Calculated properties

Within HSE06@PBE, Ca4Zr4S7O5 (P1) is found to have a computed band gap of 3.28 eV.
TiHfZr₂O₈ (#71) was studied in B3LYP, where its computed band gap equals 4.47 eV.
A (0001) film of Co (about 14 Å thick, with Pd for the outermost Co) was studied in revPBE, where its computed band gap equals 0.00 eV.
A sheet of GeBiSbTe₄ (#160) (1 ML) was studied in LDA, where its computed band gap equals 0.40 eV. In the lab, bulk GeBiSbTe4 (trigonal, R-3m) shows a band gap of 0.2 eV.
Within HSE06@PBE, ordered Ge₀.₈Si₀.₂ (#12) is found to have a computed band gap of 0.92 eV. In experiments on Ge0.8Si0.2 (alloy, Fd-3m), the band gap is 0.86 eV (single crystal).
Within r2SCAN, Sn₃In₄Au₄Sb (#6) is found to have a computed band gap of 0.00 eV.
Within HSE06@PBE, a sheet of α-germanium(II) selenide (1 ML) is found to have a computed band gap of 1.49 eV. In the lab, GeSe (Pnma) shows a band gap of 1.26 eV (nanostructure, 4 layers, diffuse reflectance).
Within HSE06, CuAu-ordered GaP₀.₅As₀.₅ is found to have a computed band gap of 1.70 eV. In the lab, GaP0.5As0.5 (alloy, F-43m) shows a band gap of 2.0 eV (300 K).
The (100) surface of bismuth indate (#62) (12.2 Å thick) was studied in PBE, where its computed band gap equals 1.95 eV.
A sheet of PtSnSe₄ (#12) (3L) was studied in PBE+D3(BJ), where its computed band gap equals 0.38 eV.
The (010) surface of lead zirconate titanate 50/50 (#38) (16.0 Å thick) was studied in r2SCAN, where its computed band gap equals 2.87 eV.
Within PBEsol, the (100) surface of AlPO4 (I-4) (7.6 Å film) is found to have a computed band gap of 3.72 eV. Measurements on bulk AlPO4 (phase not stated) find an optical gap of 8.1 eV.
Within PBEsol, the (112̄0) surface of scandium orthoaluminate (#161) (10.2 Å thick) is found to have a computed band gap of 3.86 eV.
Within HSE06, the (100) surface of Ru2GeSi (P21) (14.4 Å film) is found to have a computed band gap of 0.00 eV. When bulk RuSi0.5Ge0.5 (alloy, P213) is measured, the band gap is 0.2 eV (electrical transport).
Within HSEsol, thortveitite (scandium pyrosilicate) is found to have a computed band gap of 6.52 eV.
The (100) surface of ZnCd₂SSe₂ (#119) (10.5 Å thick) was studied in LDA, where its computed band gap equals 1.26 eV.